{"compound": "Na2TiMoO6", "space_group": "P-1", "method": "hybrid DFT (HSE06)", "theoretical direct gap E_g^dir [eV]": 4.51, "density [g/cc]": 3.83}
{"compound": "LiCoAl2O5", "space_group": "P2/m", "method": "r2SCAN+U", "remark": "without LO-TO splitting", "maximum zone-center phonon frequency (no LO-TO splitting) [cm^-1]": 955}
{"compound": "BaHgO2", "space_group": "P6_322", "measured": "volume 20.59 Å³/atom (diffraction)", "method": "DFT (r2SCAN)", "volume per atom [Å³/atom]": 21.2}
{"compound": "Sn2SeI2", "space_group": "R-3m", "method": "r2SCAN+rVV10", "net magnetization [μ_B/atom]": 0.00}
{"compound": "BPO4 (boron phosphate)", "space_group": "Pa-3", "method": "DFT (r2SCAN)", "ΔE_f [eV atom⁻¹]": -2.43}
{"compound": "CsGeTaS5", "space_group": "P-1", "method": "the Wannier-Mott model (on r2SCAN's masses and permittivity)", "Wannier-Mott exciton radius [Å]": 7.9, "exciton binding energy in the hydrogenic Wannier model [eV]": 0.150}
{"compound": "Th3IrGa5", "space_group": "P-62m", "method": "DFT (r2SCAN)", "ΔE_f [eV atom⁻¹]": -0.71}
{"compound": "SnS2 (tin disulfide)", "space_group": "I4_1/amd", "measured": "SnS2 (CdI2 type, P-3m1): size of the birefringence 0.69 (single crystal, at 690 nm); SnS2 (P-3m1): refractive index 2.85 (at 589 nm, middle principal value)", "method": "r2SCAN, of the electrons alone, at long wavelengths", "birefringence": 0.202, "refractive index (RI)": 2.890}
{"compound": "Li2PdP", "space_group": "F-43m", "method": "DFT-PBEsol", "logarithmic average phonon frequency ω_log [meV]": 13.5, "λ_L (clean limit) [nm]": 44, "ξ_clean [nm]": 115, "spread of SC gap Δ(k) over the FS [%]": 31, "electron–phonon coupling constant times mean square phonon energy [meV²]": 339}
{"compound": "ZrCuGa2", "space_group": "P4/mmm", "method": "DFT-PBEsol", "net magnetization [μ_B/atom]": 0.00}
{"compound": "KMnSb", "space_group": "P4/nmm", "method": "DFT (r2SCAN)", "splitting between the top two valence bands at the VBM [eV]": 0.00, "minimum energy separation to the next conduction band for states near the CBM [eV]": 0.00, "minimum energy spacing between the highest and second-highest valence bands near the band edge [eV]": 0.00}
{"compound": "ZnO (zinc oxide)", "method": "r2SCAN+rVV10, for one domain at 0 K", "magnitude of the longitudinal piezoelectric coefficient d_33 along c [pC/N]": 12.9}